Computed values

- TiSTe [P-3m1], -3% biaxial strain in the (0001) plane: r2SCAN+rVV10 density of states N(E) averaged over approximately E_F ± 0.2 eV 0.438 states/eV per atom, E(ε) − E(0) 17.64 meV/atom, mean in-plane stress (negative in compression) -4.326 GPa
- wurtzite BeO [P63mc, hexagonal]: PBEsol incompressibility 217 GPa [expt.: bulk modulus 210 GPa (bromellite)]
- Se [C2/m, monoclinic]: r2SCAN+D3(BJ) (remark: without LO-TO splitting) highest phonon wavenumber at q = 0 (without LO–TO splitting) 393 1/cm [expt.: Se (chain-structured selenium, P3121): highest zone-centre phonon 236 cm⁻¹ (powder, Raman spectroscopy)]
- Hf3O [R-3c, rhombohedral]: HISS (remark: without LO-TO splitting) highest phonon wavenumber at q = 0 (without LO–TO splitting) 463 1/cm
- Ag4SrP2 [R-3m, rhombohedral]: HSE06 calculated VBM–CBM gap 0.0 eV
- ScGaAlN3 [Imm2, orthorhombic]: PET-OMAD-S (machine-learned potential) formation enthalpy -1.1 eV per atom
- Zr2HgN [Cmcm, orthorhombic], on the lattice of Zr2ZnN: r²SCAN density of states N(E) averaged over approximately E_F ± 0.2 eV 0.426 states/eV per atom
- TaNb3Pt [Cm, monoclinic]: PBEsol incompressibility 213 GPa